Simulation summary

In the lab, unstrained FeGe2 (I4/mcm) shows a band gap of 0 eV (metallic, no gap). At the RPBE level, FeGe2 [Fmmm] (-1% biaxial strain in the (110) plane) shows a computed band gap of 0.0 eV. At the vdW-DF-C09 level, Mo₄HgPb [C2/m] shows a computed band gap of 0.0 eV.